DFT results

Compound & Space group & System & Functional & Remark & Result & observed \\
\hline
Ta2Ru & C2/m & uniaxially strained by -2.4% along [100] & r2SCAN meta-GGA & - & distance from ruthenium to the furthest atom in its first coordination sphere 3.300 Å; mean transverse normal strain 0.775 % & - \\
CO2 (carbon dioxide) & P42/mnm & - & HSE06+D3 & doubtful: two programs disagree under rVV10 & mean atomic volume 15 Å³ per atom & CO2 (Pa-3): volume = 14.82 Å³/atom (150 K, diffraction) \\
K2FeO2F4 & C2/m & - & vdW-DF3-opt2 & - & calculated Eg 0.8 eV & - \\
InGaWO6 & P-31c & uniaxially strained by -1.5% along [0001] & HSE06+BSE & - & binding energy of the lowest zero-momentum exciton 0.618 eV; lowest bright exciton energy 3.728 eV; n at 589 nm including e–h interaction 2.389 & - \\
Ta6W5Nb & Immm & - & DFT (PBEsol) & - & lowest ω_opt(Γ) (< 0 if imaginary) 115.8 cm^-1 & - \\
In3Ga3PSb5 & Pmm2 & - & PET-OMAD-S (machine-learned potential) & - & formation energy from the elements 0.0 eV per atom & - \\
Co3PtNi2 & P3m1 & - & EAM (force field) & - & lowest ω_opt(Γ) (< 0 if imaginary) 50.28 cm^-1 & - \\
TlCu7O4 & C2/m & - & DFT (PBEsol) & - & mean atomic volume 14 Å³ per atom & - \\
TiNb3C2P2 & P3m1 & - & DFT (PBEsol) & - & calculated Eg 0.0 eV & - \\
C18H8N4O2 & C2/m & under 0.5 GPa pressure & HSE06+D3 & - & lattice constant a 10.31 Å; cell parameter along the b axis 15.85 Å; c lattice constant 3.759 Å; volumetric mass density 1.695 g cm⁻³; mean nearest-neighbour distance 1.199 Å; shortest C–neighbor distance in the first coordination shell 1.082 Å & C18H8N4O2 (C2/m): a = 10.591, b = 16.035, c = 3.802 Å (296 K, X-ray diffraction, on the paper's own axes) \\
CuZrF6 (copper(II) hexafluorozirconate) & P-31c & - & SevenNet-l3i5 (machine-learned potential) & - & stiffness matrix element C11 48.31 GPa; stiffness matrix element C12 10.84 GPa; stiffness matrix element C13 22.11 GPa; stiffness matrix element C33 83.30 GPa; stiffness matrix element C44 -22.48 GPa & - \\
Sc2SnO & P63/mmc & - & WC & - & calculated Eg 0.0 eV & - \\
ordered NiIr2Ga0.5Al0.5 & P4/mmm & - & r²SCAN+rVV10 & doubtful & stiffness matrix element C44 127.2 GPa; orbital magnetic moment μL of the most magnetic species 0.014 μ_B; VRH Poisson's ratio 0.347; aggregate compressional wave velocity VP 4.994 km s⁻¹; speed of sound (shear waves, polycrystal) 2.419 km s⁻¹; Debye temperature from elastic wave velocities 343.9 K & - \\
KLuTe2 & R-3m & - & DFT (PBEsol) & - & calculated direct gap Eg,dir 2.141 eV & - \\
Ga3BP4 & I-42m & I-42m ordering & DFT (PBEsol) & - & hole effective mass (harmonic mean over directions) 0.251 m_e; ΔE vs. P-4m2 order -56.86 meV atom⁻¹ & - \\
Cs2RbIrO6 & Fm-3m & - & HSEsol & - & calculated Eg 1.4 eV & - \\
YZrTiNi9 & R3m & -1% biaxial strain in the (0001) plane & HISS & - & calculated Eg 0.0 eV & - \\
NaMgYI6 & P312 & - & DFT (PBEsol) & - & bulk modulus 15 GPa & - \\
Zr5WZn2 & I4/mmm & - & PET-OMAD-S (machine-learned potential) & - & stiffness matrix element C44 43.95 GPa; VRH Poisson's ratio 0.413; aggregate compressional wave velocity VP 3.966 km s⁻¹; speed of sound (shear waves, polycrystal) 1.530 km s⁻¹; Debye temperature from elastic wave velocities 193.9 K & - \\
cubic hafnium(IV) nitride & I-43d & uniaxially strained by -2.4% along [111] & HSE06 hybrid DFT & - & calculated direct gap Eg,dir 1.954 eV; hole effective mass (harmonic mean over directions) 0.524 m_e; total energy per atom referenced to zero strain 6.438 meV atom⁻¹; stress along the uniaxial loading direction (positive for tension) -8.117 GPa & unstrained Hf3N4 (I-43d): band gap = 1.8 eV (at an unstated temperature, by x-ray absorption and emission) \\
Hf3SSe3Te2 & Cm & - & mBEEF & - & DOS within ~0.2 eV of EF 0.071 states/eV per atom & - \\
Sc4RuCo & P4/mmm & +1% biaxial strain parallel to (001) & DFT (PBEsol) & - & out-of-plane strain ε⊥ for the (001) orientation -1.176 % & - \\
ordered PbS0.5Se0.5 & R-3m & - & DFT-LDA & doubtful: it includes the strain energy of another functional's geometry & formation energy from the elements -0.5 eV per atom & - \\
Ge2Si5C5Sn2 & R3m & - & DFT (PBEsol) & - & DOS within ~0.4 eV of EF 0.144 states/eV per atom & - \\
Ca2BiTaO6 & Fm-3m & - & DFT (PBEsol) & - & hole effective mass (harmonic mean over directions) 0.339 m_e; ΔE relative to Amm2 141.4 meV atom⁻¹ & - \\
CaMg2AsSb & P3m1 & - & HSE06 hybrid DFT & - & calculated Eg 1.6 eV & - \\
CdGa3 & Cmmm & uniaxially strained by +1% along [010] & DFT (PBEsol) & doubtful: it relaxed to a cell whose proportions differ from the given one's by over 8% & DOS within ~0.2 eV of EF 0.343 states/eV per atom; mean carrier speed at the Fermi energy 12.11 10⁵ m/s; total energy per atom referenced to zero strain 0.210 meV atom⁻¹; stress along the uniaxial loading direction (positive for tension) 0.675 GPa & - \\
MgAlSc8Cd2Zn4 & P2/m & - & DFT (PBEsol) & - & mean atomic volume 19 Å³ per atom & - \\
TiRhCoCd & F-43m & - & DFT-LDA & - & DOS within ~0.2 eV of EF 0.324 states/eV per atom; mean carrier speed at the Fermi energy 3.262 10⁵ m/s & - \\
SrCaS4 & C2/m & - & MACE-MPA-0 (machine-learned potential) & - & mean atomic volume 26 Å³ per atom & - \\
Lu3Ru2Al & P4/mmm & - & r2SCAN meta-GGA & - & DOS within ~0.2 eV of EF 0.516 states/eV per atom & - \\
CoPt2Ni9 & P-3m1 & +0.5% biaxial strain in the (0001) plane & DFT (PBEsol) & - & magnetic moment 0.7 μB per atom & - \\